DFT results

r2SCAN meta-GGA predicts that Li2ZnO2 in Fdd2 has a volume per atom of 9.7 Å³ per atom. r²SCAN+rVV10 gives Rb2KAg2Cl5 in Immm a calculated band gap of 2.42 eV. HSE06 hybrid DFT gives Cu₃AgCl₄ in C2/m, #12 a calculated band gap of 3.04 eV. DFT (PBE) gives IrRu₂O₆ in P4₂/mnm, #136 an E_form of -0.96 eV/atom. HSE06 hybrid DFT gives LuSeF in P63/mmc a calculated minimum direct band gap of 3.77 eV. r2SCAN meta-GGA predicts that OsSrSi in P4/nmm, #129 has a volume per atom of 25.1 Å³ per atom. r2SCAN meta-GGA gives glaserite-type thallium molybdate a volume per atom of 19.8 Å³ per atom. In experiments on it, the volume is 19.68 Å³/atom (350 K, diffraction). r²SCAN+rVV10 gives KYSiSe4 in P212121 a calculated band gap of 2.59 eV. DFT (PBE) gives cesium cyanide in R3m, #160 a calculated band gap of 4.71 eV. r²SCAN+rVV10 gives IrRuNa₂O₆ in P-1, #2 a maximum local moment m_max of 1.34 μ_B and a net magnetization of 0.00 T. r2SCAN meta-GGA gives NaMg2Pt in Fm-3m a G of 27 GPa and an E-modulus of 71 GPa. DFT (PBE) gives LaEuNi2O6 in Pmc21 a net magnetic moment μ of 0.00 μB/atom. r2SCAN meta-GGA predicts that GaMnCs₂H₆ in P-3m1, #164 has a net magnetic moment μ of 0.00 μB/atom. r2SCAN meta-GGA gives Mn₃Li₂O₄ in P-4, #81 a ρ of 3.96 g/cc, an energy relative to competing phases of 107 meV atom⁻¹ and a cohesive energy of 4.53 eV/atom. r2SCAN meta-GGA gives PbCr2S4 in Fd-3m a volume per atom of 21.8 Å³ per atom. r²SCAN+U+rVV10 gives CoMoO₆H₆ in P2₁, #4 (remark: the magnetic order is undecided) a maximum local moment m_max of 2.62 μ_B, a net magnetization of 0.11 T and an E(lowest non-FM order) − E(FM) of -31 meV per magnetic atom. DFT (PBEsol) gives Nb₃CaO₆ in Immm, #71 a ρ of 5.76 g/cc and a DOS at the Fermi level of 0.42 per eV per atom. r²SCAN+U gives eldfellite-type NaVS₂O₈ a volume per atom of 12.3 Å³ per atom. As measured, it has a volume of 12.30 Å³/atom (293 K, diffraction). r2SCAN meta-GGA gives C15 Ir₂La a reaction energy for releasing solid La of 2.34 eV per La atom. r²SCAN+rVV10 gives Ta4PdS2 in I4/mmm an E_form of -0.47 eV/atom. a learned potential, which relaxed it where DFT didn't gives Al₅PdY₃ in P-62m, #189 a MLIP-relaxed volume of 20.30 Å³ per atom, a formation energy E_f from a purely MLIP-based relaxation of -0.715 eV/atom and an energy above the convex hull after relaxation with a machine-learned potential alone of -21 meV atom⁻¹. r²SCAN+rVV10 gives UNCl in R-3m a DOS at the Fermi level of 0.77 per eV per atom. r²SCAN+U gives K2MnTiCl6 in Pmc21 a volume per atom of 26.4 Å³ per atom. r2SCAN meta-GGA predicts that Os₃Sr₂B₅ in C2, #5 has a volume per atom of 14.2 Å³ per atom. r²SCAN+U gives Li2CoSiO4 in I-42m a ρ of 3.39 g/cc and an energy relative to competing phases of 22 meV atom⁻¹. DFT (PBE) predicts that Mo5P4 in I4/m has an E_form of -0.56 eV/atom. DFT (PBE) predicts that Cu₃GdS₃ in P-31m, #162 has a calculated band gap of 0.89 eV. When Cu3GdS3 (monoclinic) is measured, the band gap is 1.62 eV (conductivity). HSE06 hybrid DFT predicts that cobalt(II) sulfide in F-43m, #216 has a net magnetic moment μ of 0.00 μB/atom. r2SCAN meta-GGA predicts that La2Fe5Co9Zn3 in R3m has a maximum local moment m_max of 2.94 μ_B, a net magnetization of 1.16 T, a spin polarization ratio at the Fermi energy (absolute value) of 54 % and an E(lowest non-FM order) − E(FM) of 72 meV per magnetic atom. r²SCAN+U fit to orders gives CoBa₂F₆ in I4/mmm, #139 a magnon bandwidth from energy mapping of 24 meV, a θCW (fit to energies of magnetic configurations) of -142 K, a spin-wave velocity (total-energy mapping) of 10.5 km s⁻¹ and a mean-field T_N from exchange constants fitted to magnetic orderings of 139 K. r²SCAN+U predicts that Li5Mn4O10 in C2 has a volume per atom of 8.9 Å³ per atom. rev-vdW-DF2 gives Pt₂KSe₃ in R-3m, #166 a ρ of 7.29 g/cc and an energy relative to competing phases of -28 meV atom⁻¹.